First-principles data

tin vanadium oxide SnVO4 (space group #109) | r²SCAN+U | ρ: 5.90 g/cm³ | energy relative to the most stable decomposition products: 40 meV per atom
rubidium gold telluride RbAuTe (space group #51) | DFT-r2SCAN | mean atomic volume: 37.1 Å³ per atom [experimental value: volume = 36.20 Å³/atom (diffraction)]
MgBeTe2 (space group I-42d) | PBE0 | theoretical E_gap: 3.50 eV
LiLa2RuO6 (space group P21/c) | DFT-PBEsol | ρ: 6.64 g/cm³
SrLaMnNbO6 (space group Pc) | DFT-HSE06 | theoretical E_gap: 3.54 eV
Co7Ni2 (space group P-31m), dilute Sn solute | DFT-r2SCAN | enthalpy of dissolution per Sn atom: 0.60 eV | solution energy of Sn referenced to its chemical potential at saturation: 1.01 eV | Sn impurity relaxation volume Ω_rel: 8.6 Å3
Hf5NiSb3 (space group P63/mcm) | r²SCAN+rVV10 | elongation of the equilibrium crystal shape: 1.17 | flatness of the crystal's equilibrium form: 1 | relative area of the most exposed facet family in the Wulff construction: 55 % | average surface energy of the equilibrium crystal shape: 1.53 J/m^2 | E_form (5 nm NP): -0.368 eV per atom | sphericity of the Wulff shape: 0.93
TiMoN2 (space group Pmmn) | DFT-r2SCAN | ρ: 7.39 g/cm³ | energy relative to the most stable decomposition products: 51 meV per atom | cohesive energy of the solid: 6.16 eV per atom | DOS at the Fermi level: 0.17 per eV per atom
intermetallic Hf6FePb2 (space group #189) | DFT-r2SCAN | mean atomic volume: 21.3 Å³ per atom
Fe6BP (space group C2) | DFT-r2SCAN | theoretical E_gap: 0.00 eV
Ag2HgGeSe4 (space group #121) | DFT-HSE06 | theoretical direct band gap: 0.51 eV
perovskite LaLuO3 | DFT-r2SCAN | optical permittivity ε_opt: 4.35 | lowest optical phonon frequency at Γ: 75 cm⁻¹ | maximum phonon frequency ω_max at Γ (with NAC): 623 cm⁻¹
magnesium zirconium nitride MgZr5N6 (space group #12) | DFT-r2SCAN | E_form: -1.84 eV per atom
Cs2SiCl6 (space group Fm-3m) | r²SCAN+rVV10 | G-modulus: 8 GPa | E-modulus: 21 GPa
lithium lead oxide Li2PbO3 (space group #15) | DFT-r2SCAN | G-modulus: 53 GPa | E-modulus: 132 GPa
nickel lead phosphide Ni21Pb2P6 (space group #225), spin-restricted | DFT-r2SCAN | mean atomic volume: 11.7 Å³ per atom
lanthanum rhodium tin antimonide La2Rh4SnSb3 (space group #115) | DFT-r2SCAN | G-modulus: 41 GPa | E-modulus: 111 GPa
ScInS3 (space group P21/m) | r²SCAN+rVV10 | ρ: 3.86 g/cm³ | cohesive energy of the solid: 4.68 eV per atom
intermetallic CaCdPb(11-21) (space group #189) | DFT-r2SCAN | γ_surf: 0.65 J/m^2
Gd7Ti8O26 (space group P1) | r²SCAN+U | G-modulus: 67 GPa | E-modulus: 172 GPa
Ca23PbGe4O32 (space group #65) | DFT-HSE06 | magnetic moment: 0.00 Bohr magnetons per atom
hafnium tantalum silicide HfTa3Si2 (space group #42), compare: mixture | PBEsol against the same mixture relaxed again | formation energy with respect to competing phases (PBEsol): 28 meV per atom
Ba2AgScO4 (space group P4/mmm), (101) surface | band alignment in G0W0 (on r²SCAN's bands) (remark: about 1.1 eV more on a face of like energy) | ionization energy (G0W0): 5.20 eV | electron affinity χ of the lowest-energy surface from G_0W_0: 1.82 eV
YAB (YAl3(BO3)4) (space group R32) | DFT-r2SCAN | incompressibility: 205 GPa
barium lanthanum oxide BaLaO (space group #129) | r²SCAN+rVV10 | E_form: -2.03 eV per atom
B1 KI | DFT-r2SCAN | E_form: -1.71 eV per atom [experimental value: formation enthalpy = -327.6 kJ/mol (NaCl type, 298 K)]
Sr2PdBe (space group R3m) | r²SCAN+rVV10 | mean atomic volume: 29.9 Å³ per atom
MnP-type MoAs | DFT-PBEsol | E_form: -0.29 eV per atom
Hf4GaC3 (space group P63/mmc), neutral Ga vacancy, Ga-rich | DFT-r2SCAN | formation enthalpy: 2.87 eV
ordered Sn0.125Ge0.875 (space group #215) | DFT-r2SCAN | mean atomic volume: 24.3 Å³ per atom
Al2Sn(BO3)2F2 (space group #141) | DFT-HSE06 | E_form: -2.78 eV per atom
intermetallic Ta8Rh (space group #148) | DFT-r2SCAN | G-modulus: 64 GPa | E-modulus: 175 GPa